DFT results

orthorhombic Ca3F8Zn [Cmmm] by DFT (PBEsol) → volume 15 A^3/atom
HfO2 [Pca21], -1% uniaxial strain along [100] by DFT (PBEsol) → computed min. direct gap 4.574 eV [measured: unstrained HfO2 (monoclinic, P21/c): smallest direct gap 5.61 eV (powder, 300 K, diffuse reflectance)]